Calculated properties

CsSnFBr2 in P21/m by PBEsol+D3(BJ) → lowest zone-center optical phonon frequency (negative if imaginary) 34.48 cm-1
Sc₄N₃ in Pm3̄m, No. 221 by HSE06 → lowest zone-center optical phonon frequency (negative if imaginary) 245.9 cm-1
Sr2GeSe4 in Ama2, -2.25% biaxial strain in the (001) plane, other dimensions held by r2SCAN → lowest zone-center optical phonon frequency (negative if imaginary) 43.37 cm-1, average electronic part of the relative permittivity 5.615, long-wavelength refractive index n∞ averaged over polarisation directions 2.370
In₅PAsSb₃ in R3m, No. 160 by PBEsol → lowest zone-center optical phonon frequency (negative if imaginary) 25.72 cm-1
SnAg₄Au in C2/m, No. 12 by PET-OMat-S (machine-learned potential) → lowest zone-center optical phonon frequency (negative if imaginary) 48.26 cm-1
NbTi₃CN₃ in P4mm, No. 99 by PBEsol → lowest zone-center optical phonon frequency (negative if imaginary) 160.1 cm-1
zinc hexafluorosilicate in Fm3̄m, No. 225 by r2SCAN → lowest zone-center optical phonon frequency (negative if imaginary) -72.94 cm-1, average electronic part of the relative permittivity 1.946, long-wavelength refractive index n∞ averaged over polarisation directions 1.395, ne − no 0.000
K2S2O5 in P21/m, -2.25% biaxial strain in the (001) plane, other dimensions held by PBEsol → lowest zone-center optical phonon frequency (negative if imaginary) 53.51 cm-1
w-boron arsenide, at 12 GPa by PBEsol → lowest zone-center optical phonon frequency (negative if imaginary) 126.1 cm-1, average electronic part of the relative permittivity 9.496, mean κ_lat (T = 300 K) 987.0 W/(m·K), κL (⊥ c, 300 K) 1045 W/(m·K), c-axis component of the lattice thermal conductivity tensor at 300 K 871.0 W/(m·K), mean κ_lat of the monoisotopic crystal at T = 300 K 1107 W/(m·K) [measured: BAs (F-43m) at ambient pressure: thermal conductivity = 1320 W/(m K) (295 K); BAs (zincblende, F-43m) at ambient pressure: thermal conductivity = 1160 W/(m K) (single crystal, 298 K, natural boron, highest of many spots, time-domain thermoreflectance), thermal conductivity = 1260 W/(m K) (single crystal, 298 K, isotopically pure 10B, highest of many spots, time-domain thermoreflectance)]
MgBeGe₂As₄ in I4̄2m, No. 121 by PBEsol → lowest zone-center optical phonon frequency (negative if imaginary) 74.61 cm-1
RhNiBaP₂ in I4̄m2, No. 119 by r2SCAN → lowest zone-center optical phonon frequency (negative if imaginary) 84.40 cm-1
GaHfCo₂ in P4/mmm, No. 123, +1.5% biaxial strain in the (001) plane by MACE-MPA-0 (machine-learned potential) → lowest zone-center optical phonon frequency (negative if imaginary) 103.5 cm-1
B19 IrW, -0.8% biaxial strain in the (001) plane by HSE06 → lowest zone-center optical phonon frequency (negative if imaginary) 86.73 cm-1
IrBaSiO₆ in P312, No. 149, +1% uniaxial strain along [11-20] by SevenNet-l3i5 (machine-learned potential) → lowest zone-center optical phonon frequency (negative if imaginary) 83.90 cm-1
SiCl₃ in R3̄, No. 148, at 8 GPa by HSE06+D3 → lowest zone-center optical phonon frequency (negative if imaginary) 61.86 cm-1
SnN₃Cl in P2₁/m, No. 11 by PBEsol → lowest zone-center optical phonon frequency (negative if imaginary) -27.14 cm-1, average electronic part of the relative permittivity 6.124, long-wavelength refractive index n∞ averaged over polarisation directions 2.475
Sc2GeO in P63/mmc by MACE-MPA-0 (machine-learned potential) → lowest zone-center optical phonon frequency (negative if imaginary) 75.36 cm-1
InZrSc₂ in Pmmm, No. 47 by PET-OMat-S (machine-learned potential) → lowest zone-center optical phonon frequency (negative if imaginary) 92.39 cm-1
Cr₃MnW₂ in Amm2, No. 38 by MACE-MPA-0 (machine-learned potential) → lowest zone-center optical phonon frequency (negative if imaginary) 115.2 cm-1
Sr₄SbPBr₂ in I4̄m2, No. 119, at 2 GPa by PBEsol → lowest zone-center optical phonon frequency (negative if imaginary) 54.85 cm-1
Al₂InN₃ in Cc, No. 9 by PBEsol → lowest zone-center optical phonon frequency (negative if imaginary) 116.2 cm-1, average electronic part of the relative permittivity 5.613, long-wavelength refractive index n∞ averaged over polarisation directions 2.369
ZnCd₂MgSe₄ in P3m1, No. 156 by PBEsol → lowest zone-center optical phonon frequency (negative if imaginary) 27.93 cm-1
In4BP2As3 in R3m by PBEsol → lowest zone-center optical phonon frequency (negative if imaginary) 32.54 cm-1
Al2S3 in C2/m by PBEsol → lowest zone-center optical phonon frequency (negative if imaginary) 44.74 cm-1
AuGdF₆ in R3̄, No. 148 by r2SCAN (remark: doubtful: it relaxed to a cell whose proportions differ from the given one's by over 8%) → lowest zone-center optical phonon frequency (negative if imaginary) 100.1 cm-1
NaAcSbH in P-6m2, -1% uniaxial strain along [0001] by r2SCAN → lowest zone-center optical phonon frequency (negative if imaginary) 72.55 cm-1
InSc₂LuN₄ in P4/mmm, No. 123 by PBEsol → lowest zone-center optical phonon frequency (negative if imaginary) 120.2 cm-1, mean κ_lat (T = 300 K) 13.11 W/(m·K), κL (⊥ c, 300 K) 13.30 W/(m·K), c-axis component of the lattice thermal conductivity tensor at 300 K 12.72 W/(m·K), mean κ_lat of the monoisotopic crystal at T = 300 K 13.12 W/(m·K)
Zn₂HgTe₃ in P3m1, No. 156, +3.6% shear strain between [1-100] and [11-20] by r2SCAN → lowest zone-center optical phonon frequency (negative if imaginary) 23.89 cm-1
Cu₂AgPd₃ in P3̄m1, No. 164, +3.6% shear strain between [11-20] and [0001] by PET-OMat-S (machine-learned potential) → lowest zone-center optical phonon frequency (negative if imaginary) 41.68 cm-1
HgSnSe in P3m1 by HISS → lowest zone-center optical phonon frequency (negative if imaginary) 55.16 cm-1
InBi in P4/nmm, +2.25% shear strain between [100] and [001] by optB88-vdW → lowest zone-center optical phonon frequency (negative if imaginary) 37.49 cm-1
SnGeHgO₂Cl₂ in Cm, No. 8 by PBEsol → lowest zone-center optical phonon frequency (negative if imaginary) -87.74 cm-1, average electronic part of the relative permittivity 5.650, long-wavelength refractive index n∞ averaged over polarisation directions 2.377